DFT results

SrCO3 in R3m
functional: HSE06
theoretical VBM–CBM gap: 6.26 eV

Co4ZrTaSi4 in Cmmm, (001) in-plane biaxial strain of -1.6%
functional: PBEsol
theoretical VBM–CBM gap: 0.00 eV

Zr5Mo in C2/m, (001) in-plane biaxial strain of +1.2%
functional: PBEsol
theoretical VBM–CBM gap: 0.00 eV

InAlSe3 in Cc
functional: GW (G₀W₀@r²SCAN)
theoretical VBM–CBM gap: 2.55 eV

ScSbNi2O6 in R3, -1.5% biaxial strain in the (11-20) plane
functional: PBEsol+U
remark: not the ground state
theoretical VBM–CBM gap: 2.93 eV

CsAgLi2Sn2S4 in Cm
functional: PBE0
theoretical VBM–CBM gap: 2.82 eV

TaNbC in Fmmm
functional: HISS+SOC
theoretical VBM–CBM gap: 0.00 eV

InGaS3 in Cmc21
functional: HSE06+D3(BJ)
theoretical VBM–CBM gap: 2.86 eV
expt.: InGaS3 (P61): band gap 2.73 eV (imaging spectroscopic ellipsometry)

NbAlCo4 in F-43m
functional: r²SCAN+rVV10
theoretical VBM–CBM gap: 0.00 eV

BaAu2 in P6/mmm
functional: PBEsol+SOC
theoretical VBM–CBM gap: 0.00 eV

In3Ga3AlAs7 in R3m, constrained to the In3Ga3AlP7 lattice
functional: PBEsol
theoretical VBM–CBM gap: 0.45 eV

MgZn2F6 in P-31m, at 16 GPa
functional: WC
theoretical VBM–CBM gap: 4.81 eV

Ge4S7O in Cm
functional: HSE06
theoretical VBM–CBM gap: 1.22 eV

AgIn2AlF6 in Fm-3m
functional: AM05
theoretical VBM–CBM gap: 2.92 eV

Ca2FeCo3Si2P2 in C2, (001) in-plane biaxial strain of +1.2%
functional: HSE06
theoretical VBM–CBM gap: 0.00 eV

Hf2PdN in R3m
functional: r²SCAN
theoretical VBM–CBM gap: 0.00 eV